Computed values

cubic caesium aluminate in Fd3̄m | r2SCAN | calculated minimum direct band gap 5.37 eV
Sr2LuSbO6 in P21/c | HSE06 | calculated minimum direct band gap 5.74 eV | calculated energy gap including spin-orbit interaction 5.57 eV | density ρ 6.88 g/cc | formation energy with respect to competing phases -70 meV atom⁻¹ [experimental value: Sr2LuSbO6 (cubic, Fm-3m): density 6.9 g/cm³]
gamma-magnesium dihydride in Pbcn | HSE06 | calculated minimum direct band gap 4.89 eV
monoclinic Br4 Cl1 O3 Y1 in Pc | HSE06 | calculated minimum direct band gap 2.84 eV
rhombohedral silver tantalate in R3̄c | HSE06 | calculated minimum direct band gap 3.60 eV | density ρ 9.20 g/cc | formation energy with respect to competing phases 8 meV atom⁻¹ [experimental value: AgTaO3 (perovskite type): density 9.244 g/cm³ (X-ray cell volume)]
Ra2SrF6 in Immm | HSE06 | calculated minimum direct band gap 8.01 eV | density ρ 6.05 g/cc | formation energy with respect to competing phases 23 meV atom⁻¹
monoclinic Ca1 Er4 Pb4 S11 in C2/m | PBEsol (remark: 4f levels left out) | calculated minimum direct band gap 1.68 eV
BeNH in P4/nmm | HSE06 | calculated minimum direct band gap 4.87 eV
half-Heusler TiIrAs | r2SCAN | calculated minimum direct band gap 1.13 eV
rhombohedral K1 O3 Sb1 Sr1 in R3m | HSE06 | calculated minimum direct band gap 4.79 eV
orthorhombic Br1 H1 Si1 in Pmmn | HSE06 | calculated minimum direct band gap 3.34 eV
orthorhombic Na1 P1 Rb2 in Cmcm | HSE06 | calculated minimum direct band gap 0.83 eV | density ρ 2.58 g/cc | formation energy with respect to competing phases 42 meV atom⁻¹
hexagonal As1 Cu1 F2 Sr2 in P6₃/mmc | HSE06 | calculated minimum direct band gap 1.14 eV
tetragonal Ga2 Mg3 N8 Si3 in P4̄ | HSE06 | calculated minimum direct band gap 4.75 eV
Pb2InTaO6 in R3 | HSE06 | calculated minimum direct band gap 4.05 eV | calculated energy gap including spin-orbit interaction 3.80 eV | density ρ 9.62 g/cc | formation energy with respect to competing phases 46 meV atom⁻¹
orthorhombic Li1 Nb1 O4 Rb2 in Cmc2₁ | HSE06 | calculated minimum direct band gap 5.55 eV
monoclinic ordered Sn₀.₅Ge₀.₅F₂ in C2 | HSE06 | calculated minimum direct band gap 4.69 eV
hexagonal Cu1 P3 Sr2 Zn2 in P6₃/mmc | HSE06 | calculated minimum direct band gap 1.07 eV
hexagonal yttrium triamide in P6₃ | HSE06 | calculated minimum direct band gap 3.95 eV
tetragonal F6 Pb2 Ra1 in I4/mmm | HSE06 | calculated minimum direct band gap 5.99 eV | calculated energy gap including spin-orbit interaction 5.02 eV | density ρ 7.36 g/cc | formation energy with respect to competing phases 15 meV atom⁻¹
orthorhombic Cl7 Ga1 Nb1 in Immm | HSE06 | calculated minimum direct band gap 2.32 eV
monoclinic As2 Na1 O7 Sc1 in C2 | HSE06 | calculated minimum direct band gap 5.91 eV
orthorhombic dilithium carbonate in Cmc2₁ | HSE06 | calculated minimum direct band gap 7.43 eV [experimental value: Li2CO3 (C2/c): optical gap 7.5 eV (roughly, between 7.1 and 7.6 eV by the onset's assumed shape, at 295 K, by reflection electron energy loss spectroscopy)]
orthorhombic H1 Na1 O4 Si1 Zn1 in P2₁2₁2₁ | HSE06 | calculated minimum direct band gap 5.38 eV
orthorhombic B2 Be1 O6 Th1 in Pca2₁, nonmagnetic calculation | r2SCAN | calculated minimum direct band gap 4.93 eV
orthorhombic Cs1 Cu1 Se3 Ti1 in Cmc2₁ | HSE06 | calculated minimum direct band gap 1.25 eV
Ba2MgBr6 in P-62m | r2SCAN+rVV10 | calculated minimum direct band gap 3.29 eV
orthorhombic Bi2 K2 Sn1 in Ibam | HSE06 | calculated minimum direct band gap 0.77 eV
cubic indium digermanate in Fd3̄m | r2SCAN | calculated minimum direct band gap 2.13 eV [experimental value: In2Ge2O7 (C2/m): band gap 4.43 eV]
rhombohedral Bi1 Cs2 O6 Re1 in R3m | HSE06 | calculated minimum direct band gap 3.46 eV
orthorhombic B2 Ge1 O5 in Pna2₁ | HSE06 | calculated minimum direct band gap 7.18 eV
orthorhombic ScO(HCO₂) in Pmm2 | HSE06 | calculated minimum direct band gap 3.77 eV